Calculated properties

Within HSEsol, BeSe (P4_2/mnm, no. 136) is found to have a V/N of 17.6 A^3/atom. Within r²SCAN, Mg3CoO4 (Pm-3m) is found to have a net magnetization of 0.00 μB per atom. zircon-type YbVO4 was studied in the Hubbard-I limit (on PBEsol, with multiplets scaled to measurement), where its lanthanide valence in the Hubbard-I approximation equals 3 and its Δ_CT (occupied bands → 4f states) equals 4.2 eV. Si5O8Br4 (I-4) was studied in r²SCAN, where its ΔH_f equals -2.35 eV atom⁻¹. Li2MgTi3O8 (R-3m, no. 166) was studied in r²SCAN, where its theoretical density equals 3.49 g/cm3, its formation energy with respect to competing phases equals 30 meV/atom and its cohesive energy (E_coh) equals 6.05 eV atom⁻¹. K3LaP6 (R-3c, no. 167) was studied in r2SCAN+rVV10, where its theoretical density equals 2.76 g/cm3, its formation energy with respect to competing phases equals 129 meV/atom and its cohesive energy (E_coh) equals 3.50 eV atom⁻¹. Within r²SCAN, VMoO5 (P4/n, no. 85) is found to have a theoretical smallest valence-to-conduction band separation at the same k-point of 1.28 eV. In experiments on it, the band gap is 1.6 eV (photoacoustic spectroscopy). Within DD-r2SCANH with spin-orbit coupling, Tl3Zr2Br9 (P6_3/m, no. 176) is found to have a theoretical energy band gap of 2.11 eV. Mn2PN3 (P1, no. 1) was studied in r2SCAN+rVV10, where its largest atomic magnetic moment equals 3.99 Bohr magnetons and its magnetization equals 1.72 T. Within r2SCAN+U, Y2MgFeO6 (P2_1/c, no. 14) is found to have a theoretical density of 5.29 g/cm3. CsPb2O4 (P2/m, no. 10) (non-spin-polarized) was studied in r²SCAN, where its V/N equals 21.3 A^3/atom. corderoite (Hg3S2Cl2) (I213) was studied in GGA-PBE, where its net magnetization equals 0.00 μB per atom. MnCl (P-3m1) was studied in r2SCAN+U+rVV10, where its theoretical density equals 3.46 g/cm3. Ni3Al4 (P4/mmm, no. 123) was studied in GGA-PBE, where its theoretical energy band gap equals 0.00 eV. Within r2SCAN+U, RbCr(CO3)(OH)2 (Cmcm, no. 63) is found to have a theoretical smallest valence-to-conduction band separation at the same k-point of 3.94 eV. Ni2VSe4 (C2/m, no. 12) was studied in r2SCAN+rVV10, where its largest atomic magnetic moment equals 1.58 Bohr magnetons, its magnetization equals 0.00 T and its Fermi-level spin polarization magnitude equals 0.0 %.